PBE gives germanium diselenide (Fdd2) a cell volume per atom of 33.8 Å³/atom.

SevenNet-0 (machine-learned potential) gives LAO (Imma) (at 8 GPa) a cell volume per atom of 10.7 Å³/atom. As measured, LaAlO3 (Pm-3m) at ambient pressure has a volume of 11.08 Å³/atom (diffraction).

PBE gives HfTaTi$_{2}$Si$_{4}$ (Pmm2) (at 3 GPa) a cell volume per atom of 15.4 Å³/atom.

r²SCAN gives yttrium hexaboride (Pm-3m) a cell volume per atom of 9.8 Å³/atom.

PBEsol gives Si5C4Ge (Cm) a cell volume per atom of 12.0 Å³/atom.

PBEsol predicts that Co (Fm-3m) has a cell volume per atom of 10.4 Å³/atom. Experiment gives Co (Fm-3m) a volume of 11.13 Å³/atom (diffraction).

PBE+D3(BJ) predicts that NbPtSe$_{2}$Te$_{2}$ (Pm) has a cell volume per atom of 22.6 Å³/atom.

PBEsol gives ZnAl (Cmmm) a cell volume per atom of 15.9 Å³/atom.

WC gives CdMg3O4 (Cm) a cell volume per atom of 13.1 Å³/atom.

r²SCAN predicts that CdHgSTe (R3m) (at 0.5 GPa) has a cell volume per atom of 30.1 Å³/atom.

PBEsol gives B2 TiCo (Pm-3m) a cell volume per atom of 12.8 Å³/atom.

GFN1-xTB (tight binding) gives germanium-IV (-2% biaxial strain in the (111) plane) a cell volume per atom of 22.1 Å³/atom. Experiment gives unstrained Ge (Fd-3m) a volume of 22.63 Å³/atom (diffraction).

PBEsol gives EuGa$_{2}$ (P6/mmm) a cell volume per atom of 21.6 Å³/atom. Experiment gives it a volume of 24.63 Å³/atom (diffraction).

LDA gives MgSnGe$_{2}$O$_{4}$ (I4mm) (at 1 GPa) a cell volume per atom of 14.5 Å³/atom.

rigid-ion Morse (force field) predicts that Cu$_{2}$ScAlO$_{4}$ (P-6m2) (+1.5% biaxial strain in the (11-20) plane) has a cell volume per atom of 11.5 Å³/atom.

rSCAN gives SiGe (P63/mmc) a cell volume per atom of 17.9 Å³/atom.

PET-OMat-S (machine-learned potential) predicts that SrMn$_{2}$As$_{2}$ (P-3m1) (remark: not the ground state) has a cell volume per atom of 21.2 Å³/atom.

r²SCAN gives GeSi$_{4}$C$_{5}$ (P3m1) a cell volume per atom of 10.6 Å³/atom.

PET-MAD-S 1.6 (machine-learned potential) predicts that titanium digermanide (I4/mmm) has a cell volume per atom of 15.9 Å³/atom. In experiments on TiGe2 (Fddd), the volume is 15.97 Å³/atom (diffraction).

PBEsol predicts that LaSb$_{2}$FeO$_{6}$ (R3) (remark: doubtful) has a cell volume per atom of 14.6 Å³/atom.

PET-OMat-S (machine-learned potential) predicts that thallium gallium telluride (P4/mmm) has a cell volume per atom of 31.0 Å³/atom. Experimentally, TlGaTe2 (I4/mcm) has a volume of 30.48 Å³/atom (diffraction).

PET-OMat-S+D3(BJ) (machine-learned potential) gives InAlSe$_{3}$ (R-3c) (at 6 GPa) a cell volume per atom of 20.8 Å³/atom.

PBE+D3(BJ) gives MoVS3Se (P3m1) a cell volume per atom of 17.6 Å³/atom.

PBEsol gives In5Ga3P3Sb5 (Pm) a cell volume per atom of 28.7 Å³/atom.

PBE predicts that TaW$_{4}$GeSi$_{9}$ (I4mm) has a cell volume per atom of 14.1 Å³/atom.

r²SCAN predicts that ScCu$_{2}$InO$_{4}$ (P-3m1) (+1% biaxial strain in the (0001) plane) has a cell volume per atom of 13.4 Å³/atom.

rev-vdW-DF2 gives In$_{4}$Se$_{3}$S (P3m1) a cell volume per atom of 29.1 Å³/atom.

PET-OMat-S+D3(BJ) (machine-learned potential) predicts that bismuth iodide (P-31m) has a cell volume per atom of 42.4 Å³/atom. Experiment gives BiI3 (R-3) a volume of 42.23 Å³/atom (diffraction).

r²SCAN gives BiPb$_{2}$NbO$_{6}$ (P4/mmm) a cell volume per atom of 15.2 Å³/atom.

SevenNet-l3i5 (machine-learned potential) gives MnCoNiAl (P4mm) a cell volume per atom of 11.7 Å³/atom.

PBEsol gives NbSF2 (P4/mmm) (-4.5% biaxial strain in the (001) plane) a cell volume per atom of 17.6 Å³/atom.

PBEsol gives Ge$_{2}$SiN$_{4}$ (I-42d) (-3.6% biaxial strain in the (001) plane) a cell volume per atom of 10.5 Å³/atom.